Sn2Ir (Fm-3m, #225) was studied in r2SCAN, where its elastic constant C44 equals 34.05 GPa.
Within PBEsol, ordered Pt2Ge0.5Si0.5 (Pmc2_1, #26) is found to have a calculated energy band gap of 0.00 eV.
Within PBEsol, a free-standing 2D crystal of PbTaPCl is found to have an average DOS within approximately ±0.2 eV of the Fermi level of 0.318 states/eV per atom.
AlTi6BSb (P-6, #174) was studied in PET-OMat-S (machine-learned potential), where its lowest zone-centre optic mode frequency (negative when imaginary) equals 126.2 cm^-1.
AlInSc2N4 (P2/m, #10) (+2.25% uniaxial deformation along [001]) was studied in PBE, where its electron effective mass equals 0.52 m_0.
Within PET-OMAD-S (machine-learned potential), AlIn2PSb2 (I-4m2, #119) is found to have a Hill-averaged shear modulus GH of 24.66 GPa, a Hill-averaged Young's modulus of 63.62 GPa, an elastic constant C11 of 89.53 GPa, an elastic constant C12 of 22.70 GPa, an elastic constant C13 of 39.57 GPa and an elastic constant C33 of 72.28 GPa.
Within LAK, TiZr2HfO8 (Amm2, #38) (remark: doubtful) is found to have an electron effective mass of 2.75 m_0.
Ru3O8 (Cmmm) was studied in r2SCAN, where its average DOS within approximately ±0.4 eV of the Fermi level equals 0.526 states/eV per atom.
AlBNAs (P-6m2, #187) was studied in PBE+D3(BJ), where its incompressibility equals 79 GPa.
As measured, SrBi2O6 (P-31m) has a volume of 15.77 Å³/atom (diffraction). SrBi2O6 (P-31m) was studied in MACE-MPA-0 (machine-learned potential), where its mean atomic volume equals 16.8 Å³ per atom.
Within PBEsol, NbRuBa2O6 (P4/mmm, #123) (remark: doubtful) is found to have a spin polarization P close to the Fermi level of -23.37 %.
Within PBEsol, Ti3HfC3N (R3m, #160) (-0.5% (0001) biaxial strain) is found to have a mean atomic volume of 10.3 Å³ per atom.
Within PET-OMat-S (machine-learned potential), half-Heusler TiCoSb (F-43m) (-1.2% biaxial strain in the (111) plane) is found to have an elastic strain energy of 3.686 meV/atom and an average in-plane stress (tensile positive) of -2.961 GPa.
Within r2SCAN, Sr3CoNiO6 (R-3c) is found to have a largest atomic spin magnetic moment of 1.710 μB.
BiCuTeSe (Pmc2_1, #26) was studied in PBE, where its distance from Bi to its farthest first-shell neighbor equals 3.259 Å.
Within LDA, NiCo2Fe3 (P4/mmm, #123) (uniaxial [001] strain of +3%, laterally clamped) is found to have a mean NN distance of 2.412 Å, a shortest bond length from Fe to its first coordination sphere of 2.406 Å and a distance from Fe to its farthest first-shell neighbor of 2.810 Å.
Within PBEsol, ordered RuGe0.5Si0.5 (P2_1/m, #11) is found to have an enthalpy of formation of -0.43 eV per atom.
Within PBE, In3PSb2 (I-4m2) (remark: without LO-TO splitting) is found to have a highest-frequency Γ mode without LO–TO splitting of 260 cm^-1.
Within r2SCAN+D4, Bi5Sb3 (R3m, #160) (-1.6% uniaxial deformation along [11-20]) is found to have an elastic strain energy of 1.578 meV/atom and an applied uniaxial stress (σ > 0 for tension) of -0.942 GPa.
Within revPBE, Al3Li (P6_3/mmc, #194) (constrained to the LiZn3 lattice) (remark: doubtful) is found to have an average DOS within approximately ±0.2 eV of the Fermi level of 0.337 states/eV per atom.
Within rigid-ion Morse (force field), Sn2ZrBa3O9 (P4/mmm, #123) (+0.5% uniaxial deformation along [001]) is found to have an elastic strain energy of 0.276 meV/atom and an applied uniaxial stress (σ > 0 for tension) of 1.234 GPa.
Within MACE-MPA-0 (machine-learned potential), CdSnSe2 (P4mm) (remark: doubtful: it includes the strain energy of another functional's geometry) is found to have an enthalpy of formation of -0.26 eV per atom.
FeNaKF4 (Fmm2, #42) was studied in r2SCAN, where its largest atomic spin magnetic moment equals 3.357 μB.
AgAlS2 (silver aluminum sulfide) (P3m1, #156) (+2% uniaxial deformation along [1-100]) was studied in PBEsol, where its mean lateral strain ε_lat equals -0.503 %.